r2SCAN+D3(BJ)-ATM gives monoclinic ordered Sr1.5Ca0.5SnO4 (space group Pm) a highest zone-centre vibration of the computed cell of 610.6 cm⁻¹ and an energy of mixing from Ca2SnO4 and Sr2SnO4 in the Pbam structure of 6.983 meV/atom.

HSE06 predicts that tetragonal AlCu2BSe4 (space group I-4) (uniaxially strained by -3% along [001]) has a calculated band gap of 2.52 eV.

HSE06 gives orthorhombic ordered Cs0.25Rb0.75HPo (space group Imm2) an energy of formation of -0.57 eV/atom.

PBEsol predicts that tetragonal ordered Zr3ZnAl0.5In1.5 (space group I4mm) (in the Ti6Zn2AlIn3 lattice) (remark: without LO-TO splitting) has a top optical phonon of 338 cm-1.

r2SCAN+D3(BJ) gives trigonal Re2WS5Te (space group P3m1) a density of 8.274 g/cm³, a mean distance to the nearest neighbour of 2.430 Å, a lattice constant a of 3.218 Å, a lattice constant c of 18.89 Å and a mean distance from the Re site to its first shell of neighbours of 2.371 Å.

PBEsol gives tetragonal ordered AgIn0.5Ga0.5Se2 (space group I-4) a volume of 25.8 Å³/atom.

r2SCAN+D3(BJ) predicts that Bi2S2Se (space group R-3m) (-0.8% uniaxial strain along [1-100]) has an energy relative to the unstrained cell of 0.369 meV/atom and a uniaxial stress, positive in tension of -0.550 GPa.

HSE12s gives Ba2SrMg (space group P4/mmm) (on the lattice of Ba2SrZn) a density of states within about 0.2 eV of the Fermi level of 1.207 states/eV per atom.

r²SCAN predicts that tetragonal ordered HfSiSe0.5S0.5 (space group P4mm) (in the Hf2Ge2SeS lattice) has a mean distance to the nearest neighbour of 2.699 Å and a mean distance from the Si site to its 8 nearest neighbours of 2.697 Å.

OFR2 gives tetragonal Pd2ReTi3 (space group P4/mmm) a calculated band gap of 0.00 eV.

MACE-MPA-0 (machine-learned potential) predicts that Lu2CuAl3 (space group P3m1) has an energy of formation of -0.43 eV/atom.

HISS predicts that orthorhombic ZnGaHf (space group Imma) (in the HfGaAl lattice) has a density of states within about 0.2 eV of the Fermi level of 0.401 states/eV per atom.

HSE06 predicts that orthorhombic ordered In0.6Ga0.4P0.8As0.2 (space group Imm2) ((001) plane strained biaxially by -1.5%) has a longest distance from In to its first shell of neighbours of 2.594 Å and a strain normal to the (001) plane of 1.438 %.

PBEsol predicts that rhombohedral Al9LaSr2 (space group R-3m) has an energy of formation of -0.29 eV/atom.

PBEsol gives orthorhombic GaSc2N3 (space group Cmcm) a calculated band gap of 0.57 eV.

r2SCAN-L predicts that tetragonal ZrScGe2As2 (space group P4mm) has a volume of 19.2 Å³/atom.

HSE06 gives orthorhombic ordered BaScAs0.5P0.5 (space group Imma) a density of states within about 0.4 eV of the Fermi level of 0.581 states/eV per atom, a highest zone-centre vibration of the computed cell of 308.7 cm⁻¹ and an energy of mixing from BaScAs and BaScP in the P4/nmm structure of 2.372 meV/atom.

PBEsol predicts that orthorhombic ordered In0.25Al0.75P0.75As0.25 (space group Pmm2) ((001) plane strained biaxially by +1.5%) has a lowest optical phonon at the zone centre (negative if imaginary) of 71.51 cm⁻¹, a mean electronic relative permittivity of 9.290 and a long-wavelength refractive index (mean over directions) of 3.048.

PBEsol predicts that tetragonal Au2Mo3 (space group I4/mmm) (in the Ta3Au2 lattice) has a density of states within about 0.2 eV of the Fermi level of 0.776 states/eV per atom.

PBEsol predicts that Ag2B2STe2Se (space group C2) has an energy of formation of 0.01 eV/atom.

PBEsol gives monoclinic TlBi2O4F (space group C2/m) a lowest optical phonon at the zone centre (negative if imaginary) of 51.19 cm⁻¹, a mean electronic relative permittivity of 6.701 and a long-wavelength refractive index (mean over directions) of 2.589.

HSE06 gives triclinic AlCsC2S3O3 (space group P1) a density of 2.896 g/cm³, a mean distance to the nearest neighbour of 1.687 Å, a lattice constant a of 4.880 Å, a lattice constant b of 5.257 Å, a lattice constant c of 8.130 Å and a mean distance from O to its nearest neighbour of 1.262 Å.

MACE-MPA-0 (machine-learned potential) predicts that rhombohedral Hf3Sb2 (space group R-3m) has a lowest optical phonon at the zone centre (negative if imaginary) of 23.84 cm⁻¹.

HSEsol predicts that cubic FeLuSr2O6 (space group Fm-3m) (remark: not the ground state) has a mean electron mass of 0.88 m_e.

DD-r2SCANH predicts that trigonal ordered Ga0.25Al0.75N (space group P3m1) (uniaxially strained by +2.4% along [0001]) has a calculated smallest direct gap of 5.177 eV. As measured, Ga0.25Al0.75N (alloy, wurtzite, P63mc) has a band gap of 5.25 eV (film, 300 K, deep-UV photoluminescence).

HSE06+D3(BJ) gives rhombohedral ScFClI (space group R3m) (remark: doubtful) a hole mass (harmonic mean over directions) of 0.525 m_e.

r²SCAN gives monoclinic PbLi2GeS3Se (space group Cm) ((010) plane strained biaxially by -1%) (remark: without LO-TO splitting) a top optical phonon of 390 cm-1.

LDA predicts that half-Heusler NiMgSb has an energy of formation of -0.32 eV/atom.

HSE06 predicts that BeCdO2 (space group P-4m2) has a calculated smallest direct gap of 2.468 eV and an energy relative to the Pmn21 structure of 93.77 meV/atom.

PBEsol gives monoclinic ordered Na0.5Li1.5BeTeS (space group Cm) a highest zone-centre vibration of the computed cell of 580.1 cm⁻¹.

SCAN gives tetragonal LuYLi2S4 (space group I-4m2) an energy of formation of -2.11 eV/atom.

PBEsol gives cubic Fe2MnSi (space group Fm-3m) (uniaxially strained by +1.5% along [001]) a net moment of 0.75 μB/atom. When unstrained Fe2MnSi (Fm-3m) is measured, the saturation moment per atom is 0.4625 μB (2 K, spontaneous magnetization).